When NiRh3AlSi3 [R3] is calculated with r2SCAN, the average volume per atom is 12.7 Å³ per atom. We ran r2SCAN on CsKNaSb [F-43m] and found that its average volume per atom is 36.4 Å³ per atom. When TiTa4SiC4 [P6_3mc] (nonmagnetic calculation) is calculated with PBE, the average volume per atom is 12.1 Å³ per atom. As measured, HfGeTe4 (Cmc21) has a volume of 29.03 Å³/atom (290 K, diffraction). We ran vdW-DF-cx on HfGeTe4 [Cmc2_1] and found that its average volume per atom is 28.5 Å³ per atom. Measurements on MnFe2O4 (Fd-3m) find a volume of 10.96 Å³/atom (diffraction). When jacobsite (MnFe2O4) is calculated with r2SCAN+rVV10, the average volume per atom is 10.7 Å³ per atom. We ran r2SCAN+U on Mn2FeRuO6 [R3] and found that its average volume per atom is 10.7 Å³ per atom. When IrSeBr [P-3m1] is calculated with r2SCAN, the average volume per atom is 23.6 Å³ per atom. We ran r2SCAN on ThNiAs2 [P4/nmm] and found that its average volume per atom is 19.5 Å³ per atom. We ran r2SCANh on Ra2TeF2 [I4/mmm] and found that its average volume per atom is 29.1 Å³ per atom. We ran r2SCAN on Cs2PuF6 [P-3m1] and found that its average volume per atom is 20.7 Å³ per atom. We ran r2SCAN+rVV10 on ordered ThSe1.5S0.5 [P-62m] and found that its average volume per atom is 24.4 Å³ per atom. We ran HSE06 on Na2PdH4 [P4/mmm] and found that its average volume per atom is 13.1 Å³ per atom. When LiScGe2O6 [R3] is calculated with r2SCAN, the average volume per atom is 9.6 Å³ per atom. When GaP (F-43m) is measured, the volume is 20.24 Å³/atom (diffraction). When GaP [I-43d] is calculated with HSE06, the average volume per atom is 19.7 Å³ per atom. When KClO4 (Pnma) is measured, the volume is 14.80 Å³/atom (120 K, diffraction). When orthorhombic KClO4 is calculated with r2SCAN+rVV10, the average volume per atom is 14.3 Å³ per atom. When Li3SnP2 [P-3m1] is calculated with r2SCAN, the average volume per atom is 16.1 Å³ per atom. When Fr4Pd2Br5Cl3 [Pmm2] is calculated with r2SCAN+rVV10, the average volume per atom is 40.8 Å³ per atom. When ordered Rb0.5Na0.5FeO2 [C2] is calculated with PBE, the average volume per atom is 15.5 Å³ per atom. We ran r2SCAN on ThAsN [P4/nmm] and found that its average volume per atom is 18.1 Å³ per atom. When BiRuI [P21/m] is calculated with r2SCAN, the average volume per atom is 27.9 Å³ per atom. Experimentally, Fe3(PO4)2 (P21/c) has a volume of 11.52 Å³/atom (60 K, diffraction). When Fe3(PO4)2 [P2_1/c] is calculated with r2SCAN+U, the average volume per atom is 12.9 Å³ per atom. When Tl4BaSCl4 [I4/m] is calculated with r2SCAN, the average volume per atom is 33.5 Å³ per atom. When Y3Pd2Zn2Si4 [C2/m] is calculated with r2SCAN, the average volume per atom is 17.8 Å³ per atom. We ran r2SCAN+rVV10 on CsFeSe2 [I-4m2] and found that its average volume per atom is 28.6 Å³ per atom.